Calculated properties

formula; symmetry; system; measured; theory; remark; calculated minimum direct band gap [eV]
MoSTe; R3m; -; -; r2SCAN+rVV10; -; 1.613
CsPbBr2I; P4/mmm; +1.6% equibiaxial strain in (100), other strain components zero; -; PBE+D3; -; 1.437
NaO; P-62m; -2.4% equibiaxial strain in (11-20), other strain components zero; -; PBE0@PBE; -; 5.194
wurtzite MgO; -; -; MgO (rock-salt, Fm-3m): band gap 7.8 eV (approximate); DFT (PBE); -; 3.421
AlB4N4P; Cm; -; -; TPSS; -; 1.351
ordered AlSe0.75S0.25; P3m1; lattice parameters set to Ga4Se3S values; -; PBE+D3(BJ); -; 1.774
CdZnSn2O6; R3; uniaxial [11-20] strain of -0.5%; -; HSE06@PBE; -; 3.018
tetragonal SrWO4; -; uniaxial [001] strain of +2.4%; -; HSE06@PBE; -; 6.242
CaCd2P2; P-3m1; -; band gap 1.58 eV (powder, photoluminescence); DFT (LDA); -; 0.780
Cd5ZnTe6; R3; -; -; LDA (VWN); -; 0.580
SrCdF4; R-3m; -; -; DFT (PBE); -; 4.640
ZrTiPd2Sn2; P-4m2; pressure: 4 GPa; -; DFT (r2SCAN); -; 0.595
ordered CdS0.5Se0.5; C2/m; +1.5% equibiaxial strain in (100), other strain components zero; -; DFT (PBE); -; 0.421
Si2N2O; Cmc21; at 8 GPa; -; SCAN; -; 6.240
ZrTiS6; -; sheet, +1.5% biaxial strain in its plane; -; hybrid DFT (HSE06); -; 1.583
Y5GaN6; P-6m2; -; -; hybrid DFT (HSE06); -; 2.000
TaVO5; Pmm2; [010]–[001] shear strain: +4.5%; -; GLLB-SC; -; 2.471
KLaSn2O6; P4/mmm; -; -; HSE06@PBE; -; 3.706
ordered InSe0.5S0.5; -; sheet, under an in-plane biaxial strain of -1%; -; HSE03; -; 2.443
Mg2Cd2I5Cl3; -; sheet; -; hybrid DFT (HSE06); -; 3.249
Cd3S2Se; C2; -; -; r2SCAN+rVV10; doubtful; 0.937
PbTe; P63/mmc; -1.5% (0001) biaxial strain; unstrained PbTe (rocksalt, Fm-3m): smallest direct gap 0.32 eV (300 K, direct); GW (G₀W₀@PBE); doubtful: the step to a band edge, which was taken from another method's bands, may not hold here; 0.480
ScCu2InO4; P-3m1; -; -; DFT (LDA); -; 1.305
InSe; -; sheet, -0.75% biaxial strain in its plane; -; HSE06@PBE; -; 2.217
ZnCdSeTe; Pmm2; -; -; HSEsol; -; 1.464
Ba3O2Se; I4/mmm; -; -; HSE06@PBE; -; 2.730
YLuSi2O7; C2; -; -; DFT (r2SCAN); -; 5.394
In4TeSeS2; Pm; -0.75% (001) biaxial strain; -; HSE06@PBE; -; 1.783
TiSi3Ge4; P-43m; -; -; GW (G₀W₀@PBE); -; 0.883
cubic GeTe; -; -; -; DFT (r2SCAN); -; 0.414
BN; Fmm2; -; BN (hexagonal (h-BN), P63/mmc): smallest direct gap 6.45 eV (film, doped, 300 K, photocurrent excitation spectroscopy); HSE06@PBE; -; 5.918
Mg2SnSiN4; I-4; -2% biaxial strain in the (001) plane; -; PBE+D3; -; 2.632